Formula	Symmetry	System	experimental value	Functional	Remark	Theoretical band gap [eV]
Au2CuSn4	R-3m	-	-	WC	-	0.00
NpCl3	P63/m	+1.5% uniaxial strain along [0001]	-	AM05+U	-	3.24
trirutile MgTa2O6	-	-3% biaxial strain in the (001) plane	MgTa2O6 (P42/mnm): optical gap = 4.28 eV (at an unstated temperature, from the absorption edge in transmission, on a single crystal)	DSH	-	5.54
RbReF6	R-3m	-	-	optB86b-vdW	-	0.00
Sr2NiO2Br2	I4/mmm	spins ferromagnetic	-	r2SCAN+D3(BJ)	-	0.00
Mo3Co2NiSi3	P3m1	-1% uniaxial strain along [1-100]	-	HSE	-	0.00
La2Si2O7	C2/m	-	-	HSE12	-	6.75
Y2MnCu4As3	P-4m2	-	-	PBEsol+DMFT	-	0.00
InAl3PAs3	Pmm2	-1.6% uniaxial strain along [001]	-	DD-RSH-CAM	-	2.00
C8H5ClN2O6	P-1	-	-	HSE06+D3(BJ)	-	3.77
SrTaO3	I4/mcm	-	-	HSE12s	-	0.00
Sc6LuGaO	F-43m	-	-	LAK	-	0.00
La3LuCo4Sn2	Amm2	at 4.5 GPa	-	GGA-PBEsol	-	0.00
elpasolite Cs2AgInCl6	-	-	-	evGW0@r2SCAN	-	2.97
ZnGa2Se4	Fd-3m	-4.5% uniaxial strain along [110]	unstrained ZnGa2Se4 (phase not stated): band gap = 2.2 eV (298 K, approximate; structure uncertain)	GLLB-SC	-	0.97
CoNi3Cu2	P3m1	+2.4% uniaxial strain along [11-20]	-	mBEEF	-	0.00
PdNi6Co3Sn2	P-3m1	-	-	r²SCAN	-	0.00
C14H8Se2	P21/c	at 3 GPa	-	HSE06+D3	-	2.95
Pb3Cd3S2Se4	P-3m1	-	-	GGA-PBEsol	doubtful: the gap is so narrow that the bands may be crossed or inverted	0.08
CsBe4As3	P4/mmm	-	-	HSE	-	1.13
RuCuAl4	P4/mmm	+0.75% biaxial strain in the (001) plane	-	WC	-	0.00
HgMoO4	C2/c	on the lattice of MnMoO4	-	DFT-LDA	-	1.45
MnFe2Pt2Ni5	P4/mmm	-	-	GGA-PBEsol	-	0.00
Ir3Ru4	Imm2	-	-	HSE	-	0.00
CuAgSi4As6	Cm	on the lattice of CuAgSi4P6	-	HSE	doubtful: a control may not isolate what it is meant to, or may not be quite as described	0.55
In2Ga4SeS5	Cm	+1.8% shear strain between [010] and [100]	-	HSE06+D3(BJ)	-	1.98
PbHgZn2Te2Se2	P1	-	-	DD-RSH-CAM	-	1.42
Tl6OSe2	P-3m1	-	-	HSE	-	0.78
BiAlO3	R3m	-	-	HSE	-	4.14
C8H12S4	P-1	at 1.5 GPa	-	HSE06+D3	-	2.59
CaScPb6	P4/mmm	-	-	N12	-	0.00
moissanite-6H (SiC)	-	+1.5% shear strain between [1-100] and [11-20]	unstrained SiC (6H, P63mc): band gap = 2.9 eV (300 K, indirect)	HSE	-	2.81